DFT results

r²SCAN gives W2Be10C7 (space group No. 160) a volume of 7 Å³/atom. r²SCAN predicts that LaCO (space group No. 12) has a net magnetic moment of 0.0 μB/atom. r²SCAN gives Re6BeB2 (space group Pbcn) a volume of 12 Å³/atom. HSE06 gives Nd2O2(O2) (space group No. 12) (remark: 4f levels left out) a calculated least direct gap of 5.56 eV. r²SCAN gives ScNiRhGe3 (space group No. 139) a density of 7.26 g/cm³, an energy above competing phases of 33 meV/atom, a cohesive energy of 4.90 eV/atom and a states at Fermi level of 0.37 per eV per atom. r²SCAN gives Li7NH4 (space group No. 139) a formation energy of -0.4 eV/atom. r²SCAN gives Na2Ag2F9 (space group No. 12) a calculated band gap of 0.4 eV. r²SCAN gives K5Ag3F12 (space group P-1) a formation energy of -2.2 eV/atom. DD-r2SCANH with spin-orbit coupling predicts that potassium tetrafluoroaurate(III) (space group No. 9) has a calculated band gap of 8.6 eV. r2SCAN+rVV10 predicts that K6Si2O7 (space group No. 14) has a shear modulus of 25 GPa and a Young's modulus of 65 GPa. As measured, NaNbO3 (Pbcm) has a band gap of 3.28 eV (approximate). HSE06 predicts that sodium metaniobate (space group No. 227) has a calculated band gap of 4.1 eV. r²SCAN gives GdOs4B4 (space group No. 86) a largest atomic moment of 7.00 μB, a magnetisation of 0.66 T, a size of the spin polarisation at Fermi level of 36 % and a lead of parallel spins over the best other order of 7 meV per magnetic atom. GGA-PBEsol gives Ba3Sr2F10 (space group R-3m) a calculated least direct gap of 6.79 eV. DD-r2SCANH with spin-orbit coupling gives Cs2HgZnF6 (space group No. 187) an excess of the least direct gap over the band gap by DD-r2SCANH of 0.00 eV. Experiment gives AlTaO4 (alumotantite, Pbcn) a density of 7.47 g/cm³. r²SCAN predicts that aluminum orthotantalate (space group No. 88) has a density of 7.86 g/cm³ and a cohesive energy of 6.97 eV/atom. r2SCANh gives PbMg(CO3)2 (space group No. 148) a net magnetic moment of 0.0 μB/atom. r2SCAN+U gives vanadium(II) oxide (space group No. 59) a magnetisation of 0.00 T and a lead of parallel spins over the best other order of -329 meV per magnetic atom. r²SCAN predicts that Na4CuO2I2 (space group No. 72) has a formation energy of -1.3 eV/atom. r²SCAN gives Ni2CoTeO6 (space group No. 148) a largest atomic moment of 2.52 μB, a magnetisation of 0.00 T and a lead of parallel spins over the best other order of -19.2 meV per magnetic atom. PBEsol, Reuss's bound at 300 K gives NaTlSe2 (space group No. 140) a Reuss bulk modulus at 300 K by PBEsol of 22.4 GPa. r2SCAN+U+rVV10 gives Li2MnF4 (space group C2/c) (remark: the magnetic order is undecided) a largest atomic moment of 4.21 μB, a magnetisation of 0.78 T and a lead of parallel spins over the best other order of 0.0 meV per magnetic atom. r2SCAN+rVV10 predicts that ScInS2 (space group No. 166) has a formation energy of -1.5 eV/atom. Experiment gives Na2Pd(SeO4)2 (P-1) a volume of 14.77 Å³/atom (193 K, diffraction). GGA-PBE predicts that Na2Pd(SeO4)2 (space group No. 2) has a volume of 16 Å³/atom. r2SCAN+U gives Co3FeO4 (space group P21) a largest atomic moment of 3.27 μB, a magnetisation of 0.12 T and a lead of parallel spins over the best other order of -65.7 meV per magnetic atom. r2SCAN+U predicts that K5Mo11O31 (space group P1) has a volume of 13 Å³/atom. Measurements on V2WO6 (P42/mnm) find a volume of 10.54 Å³/atom (diffraction). r2SCAN+rVV10 gives V2WO6 (space group No. 136) a volume of 10 Å³/atom. GGA-PBE gives CaCrF5 (space group No. 15) a net magnetic moment of 0.0 μB/atom. r²SCAN predicts that Cu2SiO4 (space group No. 141) has a spin polarisation of a current along its best direction of 0.0 %, a largest altermagnetic splitting of 0.00 eV, a mean altermagnetic splitting of 0.000 eV and a lead of the best altermagnetic order over the best other of -8.0 meV per magnetic atom. r2SCAN+rVV10 gives lithium metagermanate (space group No. 36) a bulk modulus of 79 GPa. AFQMC on the volume (against r2SCAN) gives MgGa2GeN4 (space group I-42m) a correction by AFQMC to the volume of 0.6 %. HSE06 gives strontium nitride chloride (space group No. 166) a calculated band gap of 2.9 eV. r2SCAN+rVV10 gives Mn2Hg15S3 (space group No. 12) a volume of 23 Å³/atom.